Simulation summary

- FeAu2CdZn4 (R-3m): DFT (PBEsol) total magnetic moment per atom 0.29 Bohr magnetons per atom
- NiFeMnBe (P1): DFT (PBE) total magnetic moment per atom 0.82 Bohr magnetons per atom
- BiMnNa (P4/nmm): TASK total magnetic moment per atom 0.00 Bohr magnetons per atom
- fcc Co: r2SCAN meta-GGA total magnetic moment per atom 1.84 Bohr magnetons per atom [expt.: saturation moment per atom = 1.7 μB (fcc, approximate value)]
- MnGeO4 (Cmmm), +4.5% shear strain between [001] and [010]: DFT (PBE) total magnetic moment per atom 0.00 Bohr magnetons per atom
- Ni2CoRu (F-43m), on the lattice of FeCoNi2: DFT (PBE) total magnetic moment per atom 0.91 Bohr magnetons per atom
- Fe3TlTe3 (P63/m): HSE06 hybrid DFT total magnetic moment per atom 1.11 Bohr magnetons per atom
- Ti3VO8 (C222), on the lattice of NbTi3O8: DFT-LDA total magnetic moment per atom 0.08 Bohr magnetons per atom
- Al3CoTaTi (Amm2): DFT (PBEsol) total magnetic moment per atom 0.11 Bohr magnetons per atom
- Li2PtMnF7 (Imma): PBE+U total magnetic moment per atom 0.43 Bohr magnetons per atom
- MgEu2O3 (Immm), -2.4% biaxial strain in the (010) plane: DFT (PBEsol) total magnetic moment per atom 2.33 Bohr magnetons per atom
- AlRu6Mn (P4/mmm): revPBE total magnetic moment per atom 0.09 Bohr magnetons per atom
- CrMnAgF6 (P321): r2SCAN meta-GGA total magnetic moment per atom 0.89 Bohr magnetons per atom
- Ti4Co5Ni (P4/mmm), +2.4% uniaxial strain along [100]: DFT (PBE) (remark: doubtful: the run may have ended in a false, metastable or unconverged electronic or spin state) total magnetic moment per atom 0.15 Bohr magnetons per atom
- γ′-PdFe3N: DFT (PBEsol) total magnetic moment per atom 1.59 Bohr magnetons per atom
- KCo2Hg9 (P6/mmm): DFT (PBE) total magnetic moment per atom 0.20 Bohr magnetons per atom
- AlMnLa2O6 (P4/mmm): DFT (PBE) (remark: doubtful) total magnetic moment per atom 0.35 Bohr magnetons per atom
- PdNi (Pm-3m): PW91 total magnetic moment per atom 0.52 Bohr magnetons per atom
- Fe4NiMgO8 (R3m), -1.6% biaxial strain in the (0001) plane: DFT (PBEsol) (remark: not the ground state; doubtful: a reported test of magnetic order or of stability may not show what is said of it) total magnetic moment per atom 0.67 Bohr magnetons per atom [expt.: Fe4NiMgO8 (alloy, Fd-3m): saturation moment per atom = 0.2132 μB (nanostructure, 5 K, SQUID saturation magnetization)]
- AlFeSc2O6 (C2/m): WC (remark: doubtful) total magnetic moment per atom 0.24 Bohr magnetons per atom
- TlGdSeTe (R3m): r2SCAN meta-GGA total magnetic moment per atom 1.75 Bohr magnetons per atom
- VBr2 (P-3m1), on the lattice of VI2: r2SCAN meta-GGA total magnetic moment per atom 1.00 Bohr magnetons per atom
- Co2Fe3Ti (Cmmm), -3% biaxial strain in the (010) plane: DFT (PBE) (remark: doubtful) total magnetic moment per atom 1.49 Bohr magnetons per atom
- VZrH4 (C2/m), on the lattice of ZrTiH4: DFT (PBE) (remark: doubtful) total magnetic moment per atom 0.19 Bohr magnetons per atom
- AlVO3 (R-3), -1.5% biaxial strain in the (0001) plane: DFT (PBE) total magnetic moment per atom 0.40 Bohr magnetons per atom
- VZr2HfS8 (P3m1): rev-vdW-DF2 total magnetic moment per atom 0.08 Bohr magnetons per atom
- Mn2STe (Pm), +0.75% uniaxial strain along [100]: r²SCAN+rVV10 total magnetic moment per atom 0.00 Bohr magnetons per atom
- CrSBr (Pmmn), spins ferromagnetic: LDA (VWN) total magnetic moment per atom 1.00 Bohr magnetons per atom [expt.: CrSBr (orthorhombic layered van der Waals, Pmmn): saturation moment per atom = 0.9167 μB (single crystal, in a saturating field, magnetization)]
- ReMo3S4Se4 (P3m1), -2.25% biaxial strain in the (0001) plane: r²SCAN+rVV10 total magnetic moment per atom 0.07 Bohr magnetons per atom
- Fe2GeO (Cmmm): PBE+U (remark: doubtful: it relaxed to a cell whose proportions differ from the given one's by over 8%) total magnetic moment per atom 1.83 Bohr magnetons per atom
- ordered Zr0.5Ti0.5Mo0.5W0.5O4 (Pm): DFT (PBE) total magnetic moment per atom 0.15 Bohr magnetons per atom
- MnTa (Pmmn): DFT (PBEsol) (remark: not the ground state) total magnetic moment per atom 1.17 Bohr magnetons per atom